First-principles data

Experiment gives ZrSe2 (P-3m1) a smallest direct gap of 1.61 eV.
Q: What does DFT-HSE06 give for trigonal zirconium(IV) selenide [P-3m1, no. 164]?
A: The theoretical minimum direct energy gap is 1.646 eV.

Task: estimate the DFT-PBE result for monoclinic Rb<sub>3</sub>Ge<sub>3</sub>Br<sub>2</sub>ClI<sub>6</sub> [Cm, no. 8] (-0.75% (001) biaxial strain).
Answer: theoretical minimum direct energy gap 0.407 eV

Task: estimate the HSEsol result for tetragonal La<sub>2</sub>ScAlO<sub>6</sub> [P4/mmm, no. 123].
Answer: theoretical minimum direct energy gap 4.278 eV

Measurements on BN (hexagonal (layered), P63/mmc) find a smallest direct gap of 6.42 eV (film, 300 K, photocurrent excitation spectroscopy).
Task: estimate the DFT-PBE result for BN [F-43m] (-2.4% biaxial strain in the (001) plane, other dimensions held).
Answer: theoretical minimum direct energy gap 8.879 eV